| Compound | Symmetry | lab value | Functional | Remark | Average volume per atom [Å^3/atom] |
|---|---|---|---|---|---|
| monoclinic MgZn2 | C2/c, #15 | MgZn2 (P63/mmc): volume 16.23 Å³/atom (diffraction) | PBEsol | - | 16.1 |
| TiVMn2S8 | P-1 | - | rVV10 | doubtful | 18.3 |
| tetragonal Y5Sc4In4 | I4/m, #87 | - | r²SCAN | - | 27.4 |
| hexagonal Zn2WMoN4 | P-6m2, #187 | - | PET-OMat-S (machine-learned potential) | - | 10.1 |
| tetragonal Co2AgCu | I4/mmm, #139 | - | PBEsol | - | 12.3 |
| orthorhombic MoReSe4 | Pmmn, #59 | - | r2SCAN+D3(BJ) | - | 20.3 |
| tetragonal La2Ni4AuSb3 | P-4m2, #115 | - | r²SCAN | - | 19.7 |
| Sr6LiMgIn4 | C2/m | - | HSE06 | - | 34.7 |